orthorhombic BaZnO₂ [Cmcm]; DFT-HSE06; unit cell dimension a: 3.477 Å; lattice constant b: 11.98 Å; unit cell dimension c: 5.977 Å; density ρ: 6.261 g/cm³; mean nearest-neighbour (NN) spacing: 2.179 Å
tetragonal ScNb₂Mn₃ [P4/mmm], at a pressure of 8 GPa; DFT-r2SCAN (remark: doubtful: the cells may be in different spin or electronic states, so their differences needn't come from the stated change); unit cell dimension a: 3.041 Å; unit cell dimension c: 9.199 Å; density ρ: 7.722 g/cm³; mean nearest-neighbour (NN) spacing: 2.597 Å; shortest Nb–neighbor distance in the first coordination shell: 2.551 Å; largest Nb–ligand distance in the first coordination shell: 2.642 Å
monoclinic MoW₃O₁₂ [Pm], (001) in-plane biaxial strain of +1.6%; DFT-HSE06; unit cell dimension a: 3.985 Å; lattice constant b: 7.509 Å; unit cell dimension c: 7.579 Å; density ρ: 6.147 g/cm³; mean nearest-neighbour (NN) spacing: 1.782 Å; out-of-plane strain normal to (001): -1.323 %
Al5As4Sb [I-4], -1.6% uniaxial strain along [001]; DFT-r2SCAN; unit cell dimension a: 9.178 Å; unit cell dimension c: 5.685 Å; density ρ: 3.859 g/cm³; mean nearest-neighbour (NN) spacing: 2.477 Å; shortest As–neighbor distance in the first coordination shell: 2.458 Å; largest As–ligand distance in the first coordination shell: 2.470 Å
tetragonal Pb₅C₄Ge [I4̄m2]; DFT-r2SCAN; unit cell dimension a: 3.844 Å; unit cell dimension c: 28.65 Å; density ρ: 9.075 g/cm³; mean nearest-neighbour (NN) spacing: 2.360 Å; shortest C–neighbor distance in the first coordination shell: 2.316 Å; largest C–ligand distance in the first coordination shell: 2.341 Å
CsCl-type CoGa, (111) in-plane biaxial strain of +1%; DFT-r2SCAN; unit cell dimension a: 2.857 Å; density ρ: 9.159 g/cm³; mean nearest-neighbour (NN) spacing: 2.448 Å; shortest Ga–neighbor distance in the first coordination shell: 2.448 Å; largest Ga–ligand distance in the first coordination shell: 2.483 Å; out-of-plane strain normal to (111): -0.602 %; vs experiment: unstrained CoGa (CsCl type, Pm-3m): a = 2.88 Å
LaAlSeS [Pm], -0.8% biaxial strain in the (001) plane; DFT-HSE06; unit cell dimension a: 4.197 Å; lattice constant b: 4.066 Å; unit cell dimension c: 5.801 Å; density ρ: 4.912 g/cm³; mean nearest-neighbour (NN) spacing: 2.578 Å; shortest La–neighbor distance in the first coordination shell: 3.036 Å
Lu₂Hf₂O₇ pyrochlore; DFT-r2SCAN; unit cell dimension a: 10.36 Å; density ρ: 9.774 g/cm³; mean nearest-neighbour (NN) spacing: 2.111 Å; vs experiment: Lu2Hf2O7 (disordered fluorite, Fm-3m): density = 9.4 g/cm³ (approximate value)
monoclinic C₃BrN [P2₁/m], at a pressure of 2 GPa; HSE06+D3; unit cell dimension a: 4.951 Å; lattice constant b: 5.908 Å; unit cell dimension c: 5.911 Å; density ρ: 2.521 g/cm³; mean nearest-neighbour (NN) spacing: 1.298 Å; shortest C–neighbor distance in the first coordination shell: 1.159 Å
cubic Pt₆ZnSb [Fm3̄m]; DFT-r2SCAN; unit cell dimension a: 7.940 Å; density ρ: 18.01 g/cm³; mean nearest-neighbour (NN) spacing: 2.807 Å
orthorhombic K₂NaLiSSe [Pmm2]; DFT-r2SCAN; unit cell dimension a: 4.551 Å; lattice constant b: 4.554 Å; unit cell dimension c: 7.331 Å; density ρ: 2.395 g/cm³; mean nearest-neighbour (NN) spacing: 2.902 Å; shortest K–neighbor distance in the first coordination shell: 3.242 Å
hexagonal CaNiSi₂ [P6₃/mmc]; DFT-r2SCAN; unit cell dimension a: 3.857 Å; unit cell dimension c: 10.69 Å; density ρ: 3.736 g/cm³; mean nearest-neighbour (NN) spacing: 2.492 Å
La4S2TeSeH4 [C2/m], +1.5% biaxial strain in the (010) plane; DFT-r2SCAN; unit cell dimension a: 17.87 Å; lattice constant b: 4.087 Å; unit cell dimension c: 7.257 Å; density ρ: 5.689 g/cm³; mean nearest-neighbour (NN) spacing: 2.623 Å; shortest S–neighbor distance in the first coordination shell: 3.042 Å
tetragonal V₂In [I4/mmm], +1.5% [001] uniaxial strain; DFT-r2SCAN; unit cell dimension a: 3.172 Å; unit cell dimension c: 9.534 Å; density ρ: 7.502 g/cm³; mean nearest-neighbour (NN) spacing: 2.627 Å; shortest In–neighbor distance in the first coordination shell: 2.904 Å; largest In–ligand distance in the first coordination shell: 3.172 Å
Bi3S3O2 [I4/mmm], +2.4% biaxial strain in the (001) plane; r2SCAN+D3(BJ); unit cell dimension a: 4.028 Å; unit cell dimension c: 41.71 Å; density ρ: 7.413 g/cm³; mean nearest-neighbour (NN) spacing: 2.419 Å; shortest Bi–neighbor distance in the first coordination shell: 2.358 Å; largest Bi–ligand distance in the first coordination shell: 2.862 Å; vs experiment: unstrained Bi3S3O2 (I4/mmm): a = 3.967, c = 41.285 Å (diffraction)
orthorhombic Cu₂GeS₂Se [Imm2]; DFT-r2SCAN; unit cell dimension a: 3.830 Å; lattice constant b: 11.26 Å; unit cell dimension c: 5.378 Å; density ρ: 4.907 g/cm³; mean nearest-neighbour (NN) spacing: 2.280 Å
hexagonal La₂O₃, +2% [11̄00] uniaxial strain; DFT-r2SCAN; unit cell dimension a: 3.979 Å; unit cell dimension c: 6.095 Å; density ρ: 6.582 g/cm³; mean nearest-neighbour (NN) spacing: 2.434 Å; shortest O–neighbor distance in the first coordination shell: 2.370 Å; largest O–ligand distance in the first coordination shell: 2.811 Å; vs experiment: unstrained La2O3 (hexagonal, P-3m1): a = 3.937, c = 6.13 Å, density = 6.51 g/cm³ (X-ray)
orthorhombic CsVSe₃ [C222₁]; DFT-r2SCAN; unit cell dimension a: 7.627 Å; lattice constant b: 13.30 Å; unit cell dimension c: 5.766 Å; density ρ: 4.778 g/cm³; mean nearest-neighbour (NN) spacing: 2.606 Å
tetragonal CaWS₄ [I4₁/a]; DFT-HSE06; unit cell dimension a: 6.198 Å; unit cell dimension c: 15.39 Å; density ρ: 3.957 g/cm³; mean nearest-neighbour (NN) spacing: 2.317 Å
hexagonal HfTiPd₄Al₂ [P6̄m2]; DFT-r2SCAN; unit cell dimension a: 4.237 Å; unit cell dimension c: 8.391 Å; density ρ: 8.989 g/cm³; mean nearest-neighbour (NN) spacing: 2.609 Å
tetragonal SnSi₃ [P4̄m2]; DFT-r2SCAN; unit cell dimension a: 4.033 Å; unit cell dimension c: 5.751 Å; density ρ: 3.603 g/cm³; mean nearest-neighbour (NN) spacing: 2.438 Å; shortest Sn–neighbor distance in the first coordination shell: 2.562 Å; largest Sn–ligand distance in the first coordination shell: 2.562 Å
antiferrodistortive SrTiO₃; DFT-r2SCAN; unit cell dimension a: 5.518 Å; unit cell dimension c: 7.827 Å; density ρ: 5.114 g/cm³; mean nearest-neighbour (NN) spacing: 2.099 Å; average distance between Ti and its 6 nearest neighbours: 1.956 Å; vs experiment: a = 5.51, c = 7.798 Å (tetragonal, below 105 K); SrTiO3 (tausonite, cubic perovskite, Pm-3m): density = 5.12 g/cm³
rhombohedral CaSiF₆ [R3̄]; DFT-r2SCAN; unit cell dimension a: 5.219 Å; unit cell dimension c: 13.74 Å; density ρ: 2.800 g/cm³; mean nearest-neighbour (NN) spacing: 1.763 Å; vs experiment: a = 5.35, c = 13.583 Å (laboratory powder X-ray diffraction); CaSiF6 (phase not stated): density = 2.66 g/cm³ (291 K)
monoclinic POFCl₂ [P2₁/c], at a pressure of 6 GPa; r2SCAN+D3(BJ); unit cell dimension a: 8.239 Å; lattice constant b: 5.345 Å; unit cell dimension c: 8.236 Å; density ρ: 2.785 g/cm³; mean nearest-neighbour (NN) spacing: 1.671 Å; shortest P–neighbor distance in the first coordination shell: 1.454 Å